Simulation summary

ordered W0.5Mo0.5 in Amm2, #38, under uniaxial strain of +0.75% in the [010] direction
functional: GGA-PBEsol
volume per atom: 16 Å^3/atom

lithium silver oxide (Li3AgO3) in P4_2/mnm, #136
functional: LDA+U
volume per atom: 10 Å^3/atom

ScAlO3 (scandium aluminate) in I4/mcm, #140, at 3 GPa
functional: rigid-ion Morse (force field)
volume per atom: 10 Å^3/atom
observed: ScAlO3 (Pnma) at ambient pressure: volume 9.30 Å³/atom (283 K, diffraction)

ordered InSb0.5As0.5 in P-4m2, #115
functional: PET-OMAD-S (machine-learned potential)
volume per atom: 31 Å^3/atom

ordered Cd0.5Zn0.5WO4 in P2, #3, (010) plane strained biaxially by +1.5%
functional: GGA-PBEsol
volume per atom: 12 Å^3/atom

GeSi13 in R3m, #160
functional: PET-OMat-S (machine-learned potential)
volume per atom: 21 Å^3/atom

AlGa5N5P in P3m1, #156
functional: PBE+D3
volume per atom: 13 Å^3/atom

GeScSbTe4 in I-4m2
functional: PW91
volume per atom: 31 Å^3/atom

indium gallium phosphide (InGa2P3) in R3, #146, at 4.5 GPa
functional: revPBE
volume per atom: 22 Å^3/atom

Ruddlesden–Popper O7Sr3V2, under uniaxial strain of -1% in the [001] direction
functional: PET-OMAD-S (machine-learned potential)
volume per atom: 12 Å^3/atom

Co9S8 in Fm-3m, -3% uniaxial strain along [001]
functional: DFT-LDA
volume per atom: 13 Å^3/atom
observed: unstrained Co9S8 (Fm-3m): volume 14.39 Å³/atom (diffraction)

P2PbSi in P3m1, #156, (0001) plane strained biaxially by +0.8%
functional: PBE+D3
volume per atom: 27 Å^3/atom